Q: What does SevenNet-l3i5 (machine-learned potential) give for the θ-Al2O3(100) surface (11.5 Å thick film)?
A: The surface energy is 0.64 J m-2.
When Al2O3 (phase not stated) is measured, the mean surface energy is 0.9 J/m².

Task: estimate the PBE result for Ti4O5 (space group I4/m, tetragonal).
Answer: lattice constant a 6.632 angstrom, lattice parameter c 4.171 angstrom, D_calc 4.914 g/cm³, average distance from each atom to its closest neighbor 2.045 angstrom and minimum distance between any two atoms 2.012 angstrom
Measurements on Ti4O5 (I4/m) find a = 6.632, c = 4.156 Å (tetragonal, phase stable below 720 C, X-ray diffraction).

Task: estimate the PBEsol result for Ba2ZrPbO6 (space group P4/mmm).
Answer: lattice constant a 4.242 angstrom, lattice parameter c 8.440 angstrom, D_calc 7.316 g/cm³, average distance from each atom to its closest neighbor 2.275 angstrom and Zr–neighbour distance averaged over the 6 closest atoms 2.101 angstrom

Q: What does PBEsol give for a neutral aluminum vacancy defect (site 3 of 3) in IrCoCu2Al4 (space group Cmm2, orthorhombic) (supercell size: 32 atoms)?
A: The average outward relaxation of the first-neighbor shell around the defect is -0.030 angstrom and the largest displacement of a host atom is 0.098 angstrom.

Task: estimate the SevenNet-0 (machine-learned potential) result for CuAu-ordered GaP0.5As0.5.
Answer: isotropic shear modulus μ (Hill approximation) 29.72 GPa, VRH Young's modulus 77.83 GPa, C11 108.1 GPa, C12 38.97 GPa, C13 53.30 GPa and C33 106.5 GPa

Q: What does LDA give for a 2D sheet of SnO (space group Pmn21, orthorhombic) (4-layer-thick film)?
A: The theoretical direct gap E_g,dir is 2.025 eV.
Experiment gives bulk SnO (P4/nmm) a smallest direct gap of 2.27 eV.

Task: estimate the SevenNet-l3i5 (machine-learned potential) result for V2Pt5NiSi8 (space group Pm, monoclinic).
Answer: isotropic shear modulus μ (Hill approximation) 52.28 GPa, VRH Young's modulus 142.9 GPa, maximum zone-centre phonon frequency ω_max of the modelled cell 401.2 cm^-1, Poisson's ratio ν_H in the Hill approximation 0.367, v_L (polycrystal) 5.037 km s⁻¹ and transverse sound velocity v_t of the polycrystalline aggregate 2.310 km s⁻¹

Q: What does PBEsol give for a neutral Hf-on-Be antisite (site 2 of 3) in Be10HfZr (space group P6/mmm) (36-atom cell)?
A: The electronic density of states near the Fermi level (within about 0.4 eV) is 0.278 states/eV per atom.

Q: What does PBE+D3(BJ) give for a 2D sheet of ordered Sn0.5Ge0.5Sb2Te4 (space group Cm, monoclinic) (1 ML)?
A: The average distance from each atom to its closest neighbor is 2.964 angstrom, the z_max − z_min of the atomic positions is 11.22 angstrom, the lattice constant a is 4.233 angstrom and the b is 7.339 angstrom.

Q: What does SevenNet-0 (machine-learned potential) give for a neutral Mg vacancy in MgSn2SSe2 (space group P-3m1) (24-atom cell, from the pure elements)?
A: The defect formation energy is 2.08 eV.

Task: estimate the PBE result for CuO (space group P42/mmc, tetragonal).
Answer: average volume per atom 11.3 Å³/atom
When CuO (C2/c) is measured, the volume is 10.13 Å³/atom (diffraction).

Q: What does PET-MAD-S 1.6 (machine-learned potential) give for ordered AlAs0.75P0.25 (space group P-43m, cubic)?
A: The B_0 is 70 GPa.

Q: What does PBE give for a neutral Ta vacancy in sulvanite-type Cu3TaSe4 (space group P-43m) (32-atom cell)?
A: The theoretical largest E_g near the Fermi energy is 1.127 eV and the theoretical gap between the highest occupied and lowest unoccupied levels is 0.000 eV.
In experiments on undoped Cu3TaSe4 (P-43m), the band gap is 2.43 eV (powder, optical absorption).

Q: What does PW91 give for the (001) surface of keatite (SiO2) (space group P43212, tetragonal) (9.1 Å thick film)?
A: The electron affinity χ is 4.22 eV.
As measured, SiO2 (phase not stated) has an electron affinity of 0.9 eV.

Q: What does r2SCAN give for the PtNiGe2(100) surface (space group Pmn21, orthorhombic) (3.6 Å thick film)?
A: The electron work function is 5.07 eV.

Q: What does r2SCAN give for a neutral arsenic vacancy defect in ThCr2Si2-type BaPd2As2 (space group I4/mmm, tetragonal) (pure-element reservoirs, 25-atom supercell)?
A: The defect formation energy is 0.85 eV.